Computed values

cubic SrTiO3 (space group Pm-3m), -3% biaxial strain in the (111) plane by PBEsol → cell volume per atom 11.4 A^3/atom; vs expt.: unstrained SrTiO3 (Pm-3m): volume 11.91 Å³/atom (diffraction)
BiSbSe2Te (space group R3m) by PET-OMat-S+D3(BJ) (machine-learned potential) → cell volume per atom 29.0 A^3/atom
Pd5CuP2As2 (space group Fmm2, no. 42), (010)-plane biaxial strain: -1.2% by PBEsol → cell volume per atom 17.2 A^3/atom
NiAs-type MnTe, -1.5% strain applied along the [0001] axis by PET-OMat-S (machine-learned potential) (remark: doubtful: it relaxed to a cell whose proportions differ from the given one's by over 8%) → cell volume per atom 23.1 A^3/atom; vs expt.: unstrained MnTe (P63/mmc): volume 25.08 Å³/atom (diffraction)
AlIn2Sb3 (space group I-4m2, no. 119) by PBEsol → cell volume per atom 32.7 A^3/atom
Ba2LiNaP2 (space group P-62m, no. 189) by PBE → cell volume per atom 27.6 A^3/atom
PtSnHfSe6 (space group P3m1, no. 156) by SevenNet-0+D3(BJ) (machine-learned potential) → cell volume per atom 23.5 A^3/atom
Pr2CN2O2 (space group P-3m1, no. 164), +0.75% strain applied along the [11-20] axis by SevenNet-0 (machine-learned potential) → cell volume per atom 16.4 A^3/atom
willemite-II Si3N4 (space group I-43d, no. 220), (001)-plane biaxial strain: +2% by LDA → cell volume per atom 9.6 A^3/atom; vs expt.: unstrained Si3N4 (P63/m): volume 10.39 Å³/atom (150 K, diffraction)
zinc-blende GaSb (space group F-43m, no. 216), +2% strain applied along the [110] axis by MACE-MPA-0 (machine-learned potential) → cell volume per atom 30.1 A^3/atom
chalcopyrite MgSiN2 (space group I-42d) by PBE → cell volume per atom 10.9 A^3/atom
In2AlP3 (space group P3m1) by GFN1-xTB (tight binding) → cell volume per atom 24.6 A^3/atom
Si7C (space group P-43m, no. 215), (001)-plane biaxial strain: -3% by GFN1-xTB (tight binding) → cell volume per atom 18.3 A^3/atom
Ga4SbAs3 (space group P-43m, no. 215) by PBE+D3(BJ) → cell volume per atom 24.6 A^3/atom
eta2-CuAl by EAM (force field) → cell volume per atom 13.4 A^3/atom; vs expt.: volume 14.03 Å³/atom (diffraction)
Al2PSb (space group R3m) by PBE → cell volume per atom 25.2 A^3/atom
CoPt2Al (space group R3m) by PBEsol → cell volume per atom 13.6 A^3/atom
cubic perovskite MoCaO3 (space group Pm-3m, no. 221) by PBE → cell volume per atom 12.5 A^3/atom; vs expt.: MoCaO3 (Pnma): volume 11.84 Å³/atom (diffraction)
Re2YSiC (space group Cmcm, no. 63) by SevenNet-0 (machine-learned potential) → cell volume per atom 15.8 A^3/atom
GaFe3Zr2 (space group P6_3/mmc, no. 194) by PBEsol → cell volume per atom 14.2 A^3/atom
Cd4SSe2Te (space group Pm, no. 6), (001)-plane biaxial strain: +2% by PBEsol → cell volume per atom 29.2 A^3/atom
Al2Ga2SiO8 (space group C2/m, no. 12) by PBEsol → cell volume per atom 10.2 A^3/atom
LaMnZn2 (space group P4/mmm), -1% uniaxial strain along [100] by CHGNet 0.3.0 (machine-learned potential) → cell volume per atom 20.1 A^3/atom
NbRu (space group P4/mmm) by r2SCAN → cell volume per atom 15.8 A^3/atom; vs expt.: volume 15.88 Å³/atom (diffraction)